| Crystal | Symmetry | System | Method | Remark | Mean atomic volume [Å^3/atom] | measured |
|---|---|---|---|---|---|---|
| WSi | Cmmm | - | LAK | - | 14.6 | - |
| Sc2BiO4Br | P4/mmm | - | rev-vdW-DF2 | - | 18.3 | - |
| Sn3SeTe2 | #164 | - | PET-OMAD-S (machine-learned potential) | - | 29.3 | - |
| AgMnRhO4 | #74 | - | PBE+U | - | 12.4 | - |
| HfNiSi2 | #51 | - | PBE | - | 15.2 | - |
| GaAlSb2 | #160 | - | PET-OMAD-S+D3(BJ) (machine-learned potential) | - | 27.9 | - |
| In2Ga3As5 | #5 | -2.4% [100] uniaxial strain | PBEsol | - | 24.5 | - |
| ScCdInO4 | #74 | -3% [100] uniaxial strain | MACE-MPA-0 (machine-learned potential) | - | 13.8 | - |
| SnGeSe4 | P-3m1 | - | PBE+D3(BJ) | - | 23.7 | - |
| Re2Ag | Cmmm | - | r2SCAN | - | 15.2 | - |
| CdZnTe2 | #156 | -2% [11-20] uniaxial strain | rev-vdW-DF2 | - | 32.6 | - |
| Lu2Sc2Si3 | P-6m2 | - | MACE-MPA-0 (machine-learned potential) | - | 25.2 | - |
| KBe2BO3F2 | #167 | +1.2% [0001] uniaxial strain | PET-OMat-S (machine-learned potential) | - | 12.6 | unstrained KBe2BO3F2 (R-3c): volume = 11.77 Å³/atom (298 K, diffraction) |
| TiTaMo2 | Imm2 | +2% biaxial strain in the (100) plane | EAM (force field) | - | 16.9 | - |
| InTe2 | #164 | - | PW91 | - | 31.5 | - |
| WTiO4 | #65 | +2% biaxial strain parallel to (010) | MACE-MPA-0 (machine-learned potential) | doubtful: it relaxed to a cell whose proportions differ from the given one's by over 8% | 11.9 | - |